monoclinic Zr3HfS6Se2 in Cm, No. 8, Bi at the Se position (site 1 of 2), 12.5% Bi-doped by r2SCAN0 (remark: doubtful) => theoretical largest gap near E_F 1.142 eV, theoretical occupied-unoccupied gap 1.142 eV, net spin magnetization integrated over the cell 1 Bohr magnetons
orthorhombic Zn2CdS3 in Imm2, No. 44, Ag at the Cd position, site fraction 1/5 by r2SCAN => theoretical largest gap near E_F 2.010 eV, theoretical occupied-unoccupied gap 0.000 eV
Sb4Se3Te3, Sn substituting for Sb (site 1 of 4) in a sheet, 12.5% Sn by HSE06 (remark: doubtful) => theoretical largest gap near E_F 0.473 eV, net spin magnetization integrated over the cell 0.500 Bohr magnetons, largest on-site spin moment 0.090 Bohr magnetons
rhombohedral InYSe2 in R-3m, No. 166, neutral interstitial H, 28-atom simulation cell by r2SCAN => theoretical largest gap near E_F 1.033 eV, theoretical occupied-unoccupied gap 0.000 eV
orthorhombic ZnK2Si2O6 in C2221, No. 20, P at the O position (site 4 of 4), site fraction 1/24 by HSE06 => theoretical largest gap near E_F 2.091 eV, theoretical occupied-unoccupied gap 2.005 eV, net spin magnetization integrated over the cell 1 Bohr magnetons, largest on-site spin moment 0.410 Bohr magnetons
MgZnMo2N4 in P-3m1 by HSE06 => theoretical largest gap near E_F 1.343 eV, theoretical occupied-unoccupied gap 1.343 eV
CdGa5Al5O16 in Cm, Ge substituting for Ga (site 3 of 4), 1 in 5 by HISS (remark: doubtful: the moment doesn't fit the electron count, so bands are partly filled on this k-mesh) => theoretical largest gap near E_F 2.627 eV, theoretical occupied-unoccupied gap 0.000 eV, net spin magnetization integrated over the cell 0.500 Bohr magnetons, largest on-site spin moment 0.136 Bohr magnetons
rhombohedral Zn4RbP3 in R-3m, No. 166, neutral interstitial O, 32-atom simulation cell by r2SCAN => theoretical largest gap near E_F 0.794 eV, theoretical occupied-unoccupied gap 0.794 eV
monoclinic Al4N3P in Pm, No. 6, neutral interstitial F, 32-atom simulation cell by r2SCAN (remark: doubtful) => theoretical largest gap near E_F 1.134 eV
Bi2Sc2Sb2Te9, atomically thin sheet by HSE06 => theoretical largest gap near E_F 1.402 eV, theoretical occupied-unoccupied gap 1.402 eV
triclinic Ga5NbSe9 in P1, No. 1, dopants close together by PBEsol0 => theoretical largest gap near E_F 1.857 eV, theoretical occupied-unoccupied gap 1.857 eV
chalcopyrite CdSnP2 in I-42d, Sc substituting for Cd, 1 in 8 by HSE12s (remark: doubtful: the moment doesn't fit the electron count, so bands are partly filled on this k-mesh) => theoretical largest gap near E_F 1.336 eV, theoretical occupied-unoccupied gap 0.000 eV, net spin magnetization integrated over the cell 0.750 Bohr magnetons, largest on-site spin moment 0.256 Bohr magnetons [experiment: undoped CdSnP2 (chalcopyrite, I-42d): band gap 1.17 eV (direct, lowest interband transition A)]
tetragonal perovskite potassium niobium oxide, Mo at the Nb position, site fraction 1/6 by PBEsol => theoretical largest gap near E_F 1.357 eV, theoretical occupied-unoccupied gap 0.000 eV
monoclinic Ga4N3P in Pm, No. 6, As at the N position (site 3 of 3), site fraction 1/12 by HSE06 => theoretical largest gap near E_F 0.697 eV, theoretical occupied-unoccupied gap 0.697 eV
trigonal Cd3Mg3S2Se4 in P3m1, No. 156, Hg at the Cd position (next to 3 S and 1 Se), site fraction 1/12 by HSE06 => theoretical largest gap near E_F 1.902 eV, theoretical occupied-unoccupied gap 1.902 eV
Cd5HgS4Te2 in P1, neutral S vacancy (site 4 of 4), 24-atom cell by HISS => theoretical largest gap near E_F 1.774 eV, theoretical occupied-unoccupied gap 1.774 eV
moganite (SiO2) in C2/c, Br substituting for O (site 1 of 3), 1 in 24 by HSE06 => theoretical largest gap near E_F 3.189 eV, theoretical occupied-unoccupied gap 2.697 eV, net spin magnetization integrated over the cell 1 Bohr magnetons, largest on-site spin moment 0.137 Bohr magnetons [experiment: undoped SiO2 (phase not stated): band gap 9.0 eV (300 K)]
MgIn2SnO6 in R3, neutral Sn vacancy, 40-atom cell by HSE06 => theoretical largest gap near E_F 1.204 eV, theoretical occupied-unoccupied gap 0.352 eV, net spin magnetization integrated over the cell 4 Bohr magnetons, largest on-site spin moment 0.675 Bohr magnetons
triclinic bismuth niobate by r2SCAN+D3(BJ) => theoretical largest gap near E_F 2.989 eV, theoretical occupied-unoccupied gap 2.989 eV [experiment: optical gap 3.36 eV (at an unstated temperature, by diffuse reflectance, on a polycrystal)]
orthorhombic La2OS2 in Ibam, No. 72, neutral native La interstitial, 30-atom simulation cell by PBEsol => theoretical largest gap near E_F 0.985 eV, theoretical occupied-unoccupied gap 0.000 eV
CaN6 in Fddd by DD-r2SCANH => theoretical largest gap near E_F 6.425 eV, theoretical occupied-unoccupied gap 6.425 eV
rutile SnO2 in P42/mnm, Na substituting for Sn, 25% Na by PBEsol+SOC => theoretical largest gap near E_F 1.701 eV, theoretical occupied-unoccupied gap 0.000 eV [experiment: undoped SnO2 (P42/mnm): band gap 3.6 eV (300 K, optical)]
tetragonal GaCd2LiS4 in I-42m, No. 121, neutral vacant Cd site, 32-atom simulation cell by r2SCANh => theoretical largest gap near E_F 2.319 eV, theoretical occupied-unoccupied gap 0.000 eV, net spin magnetization integrated over the cell 2 Bohr magnetons, largest on-site spin moment 0.288 Bohr magnetons
orthorhombic ordered Mg0.25Cd0.75Te in Amm2, No. 38 by r2SCAN+D4 => theoretical largest gap near E_F 1.565 eV, theoretical occupied-unoccupied gap 1.565 eV